DFT results

Zr5GaCd2 (space group I4/mcm); PET-OMat-S (machine-learned potential); volume 21.7 A^3/atom
C2Cl4N3P (space group #63), P = 1.5 GPa; r2SCAN+rVV10; volume 17.5 A^3/atom
BeCu2SiS4 (space group #39); HSE06 hybrid DFT; volume 16.9 A^3/atom
Rb3SbSeTe3 (space group #160); DFT (PBEsol); volume 39.8 A^3/atom
KCO2H (space group #63), (100) biaxial strain, ε = +1%; HSE06 hybrid DFT; volume 14.5 A^3/atom
gallium vanadate (space group #30); DFT (PBEsol); volume 9.8 A^3/atom
ZrSe5 (space group #63); rev-vdW-DF2; volume 26.2 A^3/atom
barium metasilicate (space group #19); CHGNet 0.3.0 (machine-learned potential); volume 16.8 A^3/atom
AgCuCl6 (space group #148); DFT (PBEsol); volume 21.8 A^3/atom
Bi2AsSe2 (space group #12), P = 8 GPa; r2SCAN+D3(BJ); volume 24.0 A^3/atom
ordered Mo0.75W0.25Se2 (space group #160); rev-vdW-DF2; volume 20.6 A^3/atom
C40 tantalum disilicide (space group #181), -1% [11-20] uniaxial strain; DFT (PBEsol); volume 14.3 A^3/atom [observed: unstrained TaSi2 (P6422): volume 14.47 Å³/atom (diffraction)]
Ir2Al3 (space group #139); TM; volume 13.8 A^3/atom
Ca3Ni8Ga (space group #160), P = 5 GPa; DFT (PBEsol); volume 13.4 A^3/atom
CuSbTe3 (space group #36); r2SCAN meta-GGA; volume 31.3 A^3/atom
Ru2Al3 (space group #139), P = 5 GPa; DFT (PBEsol); volume 13.1 A^3/atom